| formula | symmetry | case | measured | theory | remark | highest zone-center phonon frequency [cm⁻¹] |
|---|---|---|---|---|---|---|
| NiMoTa$_{2}$ | No. 123 | - | - | DFT-r2SCAN | doubtful: differences from other cells or methods may come from unequal k-meshes, smearings or other settings; without LO-TO splitting | 249 |
| ZrNiF$_{6}$ | No. 148 | - | - | DFT-r2SCAN | without LO-TO splitting | 665 |
| In4GaPAs4 | R3m | +3% biaxial strain in the (0001) plane | - | PET-OMat-S (machine-learned potential) | without LO-TO splitting | 318 |
| Cd3ZnSTe3 | P3m1 | - | - | Stillinger-Weber (force field) | without LO-TO splitting | 341 |
| In$_{2}$PtPd | No. 225 | in the PdNiIn$_{2}$ lattice | - | DFT-PBEsol | without LO-TO splitting | 170 |
| GaCuS$_{2}$ | No. 166 | - | GaCuS2 (chalcopyrite, I-42d): highest zone-centre phonon 372 cm⁻¹ (Raman spectroscopy) | DFT-PBEsol | without LO-TO splitting | 435 |
| Zn$_{4}$SeTe$_{3}$ | No. 38 | - | - | DFT-r2SCAN | without LO-TO splitting | 193 |
| VNbHfN$_{3}$ | No. 8 | - | - | DFT-PBEsol | without LO-TO splitting | 662 |
| rhombohedral TiBaO$_{3}$ | - | - | highest zone-centre phonon 522 cm⁻¹ (single crystal, Raman scattering) | DFT-PBEsol | without LO-TO splitting | 517 |
| Ga$_{2}$CuLa | No. 166 | - | - | DFT-HSE06 | without LO-TO splitting | 202 |
| GaIn$_{3}$Sc$_{4}$Sr$_{4}$ | No. 107 | +2% [110] uniaxial strain, lateral dimensions fixed | - | DFT-PBEsol | without LO-TO splitting | 219 |
| WO$_{3}$ | No. 57 | uniaxially strained by -0.75% along [100] | - | DFT-PBEsol | without LO-TO splitting | 1038 |